Calculations on NbVSe4 (space group P63/mmc, hexagonal) (double counting: fixed, bands: pbesol, kelvin: 600) with PBEsol+DMFT at 600 K with a fixed double counting, paramagnetic yield a paramagnet's gap by DMFT of 0.0 eV, a mass enhancement by DMFT of 1.51, an electronic heat capacity coefficient γ by DMFT, per formula unit of 24.6 mJ/(mol K²), a paramagnet's largest lasting local moment along one axis by DMFT of 0.74 μB and a largest instantaneous local moment along one axis by DMFT of 1.97 μB.
With r²SCAN, we obtain for NbPt3Si (space group Cmcm, orthorhombic) a formation energy of -0.61 eV per atom.
With PBEsol, we obtain for IrCuSi2 (space group C2/c, monoclinic) a density of 9.22 g/cm³ and a states at Fermi level of 0.16 per eV per atom.
With r²SCAN, we obtain for LaGe3N5 (space group Pna21, orthorhombic) a volume of 13.3 Å³ per atom.
Calculations on KBaSb (space group F-43m, cubic) with the relaxation of a second structure type (r²SCAN) yield a computed change of the functional's gap to the ZrBeSi-type form of -0.90 eV and a change of volume to the ZrBeSi-type form of -16.3 %.
Calculations on Y2AgNiO5 (space group Pna21, orthorhombic) with r²SCAN+U yield a largest atomic moment of 1.66 μB, a magnetisation of 0.00 T and a lead of parallel spins over the best other order of -20 meV per magnetic atom.
Calculations on K3SrV3O3H9F23 (space group P3, trigonal) (start: r²SCAN) with G₀W₀@r²SCAN yield a least direct gap by G0W0 from r2SCAN of 8.18 eV and an excess of the least direct gap over the band gap by G0W0 from r2SCAN of 0.00 eV.
With r²SCAN+rVV10, we obtain for ordered AlGe0.5Si0.5Te3 (space group P-31m, trigonal) a formation energy of -0.19 eV per atom.
With r²SCAN, we obtain for RaAu2SnS4 (space group Pban, orthorhombic) a formation energy of -0.85 eV per atom.
Calculations on CoPd5Si2 (110) (space group P-1, triclinic) with r²SCAN yield a work function of 4.97 eV.
Calculations on BaHfSnTe5 (space group P1, triclinic) with r²SCAN yield a formation energy of -0.90 eV per atom.
With r²SCAN, we obtain for Mo2Fe2SiAs (space group Pmc21, orthorhombic) a magnetic moment of 0.00 μB per atom.
With r²SCAN, we obtain for Al3O3N (11-20) (space group R-3m, rhombohedral) a surface energy of 2.48 J/m².
With r²SCAN, we obtain for K3Cu2Cl9 (space group C2/c) a magnetic moment of 0.00 μB per atom.
With PBEsol, we obtain for Co3Rh5 (space group P63/mmc) (remark: the magnetic order is undecided) a magnetic moment of 0.00 μB per atom.
Calculations on ZrSn2Se6 (space group P-3m1) with r²SCAN+rVV10 yield a formation energy of -0.82 eV per atom.
With r²SCAN, we obtain for Co3Pt (space group P4/mmm) a shear modulus of 100 GPa and a Young's modulus of 260 GPa.
With r²SCAN+U+rVV10, we obtain for NiCoSnO5 (space group Cc, monoclinic) a formation energy of -1.28 eV per atom.
Calculations on RuSbTe4 (space group P2/m, monoclinic) with r²SCAN+rVV10 yield a formation energy of -0.21 eV per atom.
With r²SCAN, we obtain for MnGeO4 (space group Pmma, orthorhombic) a formation energy of -1.91 eV per atom.
With r²SCAN, we obtain for cristobalite-type PON (011) (space group I212121, orthorhombic) (remark: may be polar) a surface energy of 2.02 J/m².
Calculations on CuSeO4 (space group Pnma) with r²SCAN+U+rVV10 yield a formation energy of -0.79 eV per atom. In experiments on CuSeO4 (phase not stated), the formation enthalpy is -480.33 kJ/mol (single crystal, 298 K, solution calorimetry).
With r²SCAN+U, we obtain for CoThCl6 (space group C2/c, monoclinic) a computed least direct gap of 3.42 eV.
Calculations on AgTaS3 (space group Cmcm) with r²SCAN yield a volume of 18.6 Å³ per atom. When it is measured, the volume is 18.39 Å³/atom (diffraction).